When ordered CuGaSe<sub>0.5</sub>S<sub>0.5</sub>Te (C2) is calculated with DFT-HSE06, the calculated band-gap energy is 1.31 eV. Measurements on IrSi (Pnma) find a volume of 13.99 Å³/atom (diffraction). We ran DFT-r2SCAN on MnP-type IrSi (Pnma) and found that its volume per atom is 14.1 Å3/atom. When TaNi2Ag (P4/mmm) (on the lattice of VNi2Ag) is calculated with DFT-PBEsol, the electronic density of states near the Fermi level (within about 0.2 eV) is 0.687 states/eV per atom. When Zr<sub>2</sub>C (P-3m1) is calculated with BEEF-vdW, the volume per atom is 17.4 Å3/atom. We ran DFT-PBEsol on Y<sub>6</sub>SbAs<sub>3</sub>Se<sub>2</sub> (C2) and found that its volume per atom is 24.3 Å3/atom. We ran HSE06+D3(BJ) on HfSnTe3S (P-1, No. 2) and found that its electronic density of states near the Fermi level (within about 0.4 eV) is 0.290 states/eV per atom. When ordered In<sub>0.25</sub>Ga<sub>0.5</sub>Al<sub>0.25</sub>Sb (R3m) is calculated with DFT (LDA), the volume per atom is 29.4 Å3/atom. When SrCaNBr (R-3m) (at the lattice parameters of SrCaNI) is calculated with DFT-HSE06 (remark: without LO-TO splitting), the highest optical phonon frequency at Γ is 440 cm^-1. When SrPd<sub>2</sub>SiAs (I4mm) is calculated with DFT-r2SCAN, the volumetric mass density is 7.050 g cm⁻³, the average nearest-neighbor distance is 2.612 Å, the cell parameter a is 4.323 Å, the unit-cell edge length c is 10.17 Å and the mean distance between the arsenic site and the 5 closest atoms is 2.585 Å. When SrCaNI (P-3m1) is calculated with vdW-DF-cx, the m<sub>e</sub>* is 0.68 mₑ. Experiment gives InS (Pnnm) a density of 5.18 g/cm³. We ran r2SCAN+D3(BJ) on InS (Fm-3m) and found that its volumetric mass density is 5.541 g cm⁻³, its average nearest-neighbor distance is 2.802 Å, its cell parameter a is 5.605 Å and its minimum In–neighbor distance d<sub>min</sub> is 2.802 Å. When ordered K<sub>0.25</sub>Rb<sub>0.75</sub>TlS (P3m1) is calculated with DFT-r2SCAN, the ⟨ε<sub>∞</sub>⟩ is 5.069 and the mean long-wavelength refractive index is 2.252. When Mg<sub>3</sub>STe<sub>2</sub> (Imm2) is calculated with DFT-PBEsol, the volume per atom is 29.3 Å3/atom. We ran DFT-r2SCAN on Ga<sub>4</sub>SnBi<sub>2</sub>Se (I-42m) and found that its volume per atom is 29.5 Å3/atom. We ran r2SCAN+D3(BJ) on Hf<sub>2</sub>ZrSe<sub>2</sub>Te<sub>4</sub> (P3m1) (ε_[11-20] = +1.6%, uniaxial) and found that its softest optical mode frequency at q = 0 (negative if unstable) is 16.61 cm^-1. We ran r2SCAN50+SOC on Li<sub>7</sub>TaO<sub>6</sub> (R3) and found that its calculated lowest direct band-gap energy E<sub>dir</sub> is 9.720 eV. We ran DFT-PBEsol on ordered SnGe<sub>1.5</sub>Si<sub>0.5</sub>N<sub>4</sub> (R3m) (ε_[0001] = +0.75%, uniaxial) and found that its softest optical mode frequency at q = 0 (negative if unstable) is 116.4 cm^-1, its isotropic average of the lattice thermal conductivity tensor at 300 K is 13.34 W m-1 K-1, its κ<sub>lat</sub> ⊥ c at 300 K is 13.44 W m-1 K-1, its lattice thermal conductivity in the c direction at 300 K is 13.13 W m-1 K-1 and its directionally averaged lattice thermal conductivity at 300 K without isotope scattering is 13.68 W m-1 K-1. When Sc<sub>2</sub>Au<sub>2</sub>ZnCu (I4/mmm) is calculated with PET-MAD-S 1.6 (machine-learned potential), the volume per atom is 17.2 Å3/atom. We ran DFT-r2SCAN on ordered Ga<sub>0.5</sub>Al<sub>0.5</sub>P<sub>0.5</sub>Sb<sub>0.5</sub> (R3m) (remark: without LO-TO splitting) and found that its highest optical phonon frequency at Γ is 378 cm^-1. In experiments on SrTa2O6 (phase not stated), the static permittivity is 110. When SrTa2O6 (P4/mmm) is calculated with DFT-PBEsol (remark: doubtful: two programs disagree under PBEsol), the ε(0) is 96.2. When CsGaF4 (P4/mmm) is calculated with DFT-r2SCAN, the E<sub>f</sub> is -3.03 eV per atom. When La6Cu3Ni (Amm2) (+0.5% uniaxial strain along [010]) is calculated with vdW-DF3-opt2, the calculated band-gap energy is 0.00 eV. When Pd<sub>5</sub>Tl (Cmmm) is calculated with DFT-HSE06, the electronic density of states near the Fermi level (within about 0.2 eV) is 0.477 states/eV per atom. We ran PET-OMat-S (machine-learned potential) on Ag<sub>2</sub>CdGeS<sub>3</sub>Se (Cm) and found that its E<sub>f</sub> is -0.34 eV per atom. When CdMn<sub>2</sub>SnO<sub>6</sub> (R3) (at the lattice parameters of ZnMn<sub>2</sub>SnO<sub>6</sub>) is calculated with DFT-PBEsol, the magnetization M is 0.80 μB per atom. When TiTaNbAl<sub>5</sub> (P4/mmm) is calculated with DFT-HSE06, the calculated band-gap energy is 0.00 eV. We ran r2SCAN+SOC on RbAg<sub>5</sub> (P6/mmm) (remark: doubtful) and found that its electronic density of states near the Fermi level (within about 0.2 eV) is 0.239 states/eV per atom. We ran DFT-r2SCAN on ordered Ca<sub>2</sub>NCl<sub>0.5</sub>I<sub>0.5</sub> (R-3m) and found that its calculated lowest direct band-gap energy E<sub>dir</sub> is 2.773 eV. We ran DFT-PBEsol on V<sub>2</sub>Ir<sub>3</sub> (I4/mmm) and found that its electronic density of states near the Fermi level (within about 0.2 eV) is 1.478 states/eV per atom. We ran PET-MAD-S 1.6 (machine-learned potential) on Ba<sub>4</sub>PoTe<sub>3</sub> (Pm-3m) and found that its volume per atom is 44.2 Å3/atom. We ran DFT-HSE06 on Rb2AuAgTe2 (C2/m) (on the lattice of Rb2AuAgSe2) and found that its calculated band-gap energy is 1.81 eV. We ran GAM on ordered Cd<sub>0.75</sub>Hg<sub>0.25</sub>Te (P-43m) and found that its softest optical mode frequency at q = 0 (negative if unstable) is 27.34 cm^-1.